Computed values

Formula; Symmetry; System; Method; Remark; Result; observed
Bi3Sb3Se4S2; P3m1; neutral Sb-on-Se antisite (site 2 of 4), 36-atom cell; rev-vdW-DF2; -; D(E) averaged from about 0.4 eV below to about 0.4 eV above E_F 0.208 states/eV per atom; -
AlInN5Sc3; Cm; -; PET-MAD-S 1.6+D3(BJ) (machine-learned potential); without LO-TO splitting; highest-frequency Γ mode without LO–TO splitting 627 cm⁻¹; -
HfSnO4; Cmmm; under -0.8% of biaxial strain in the (010) plane ({110} on the underlying tetragonal axes); DFT (PBEsol); -; "a 6.720 Å; cell length b 6.857 Å; c lattice constant 3.169 Å"; -
B4MgSc; Immm; -; PET-OMat-S (machine-learned potential); -; bulk modulus B_0 164 GPa; -
bcc Au; -; (111) slab, 4.8 Å film; PBE+D3(BJ); -; electron work function 5.6 eV; Au (fcc, Fm-3m): work function 5.6 eV ((111) face, photoyield)
Hf3Se8Sn; P-3m1; -; PBE+D3(BJ); -; "a 7.536 Å; c lattice constant 6.061 Å"; -
Zr2SeTe3; P3m1; neutral Te vacancy (site 3 of 3), 24-atom cell, from the pure elements; PET-OMAD-S (machine-learned potential); doubtful: it includes the strain energy of another functional's geometry; formation enthalpy 1.6 eV; -
Cd2GaIn3O8; R-3m; neutral antisite Ga on the In sublattice (Ga_In), 28-atom cell, from the pure elements; MACE-MPA-0 (machine-learned potential); -; formation enthalpy -0.5 eV; -
BiSbSeTe2; Cm; neutral vacant Te site (Va_Te) (site 2 of 4), 30-atom cell, from the pure elements; DFT (LDA); -; formation enthalpy 1.6 eV; -
Al3AsIn3Sb5; Pmm2; neutral vacant Sb site (Va_Sb) (site 1 of 5), 24-atom cell; DFT (PBEsol); -; calculated highest occupied to lowest unoccupied eigenvalue gap 0.000 eV; -
YSc2InN4; R3m; neutral Y vacancy, 32-atom cell; DFT (PBE); doubtful; "net magnetic moment of the simulation cell (spin only) 0.468 μ_B; highest spin magnetic moment among all atomic sites 0.187 μ_B"; -
GeNi4Si; Pmn21; (100) slab, 3.7 Å film; DFT (PBEsol); -; "mean NN distance 2.355 Å; distance between the top and bottom atomic planes of the slab 2.401 Å; shortest interatomic distance d_min 2.286 Å"; -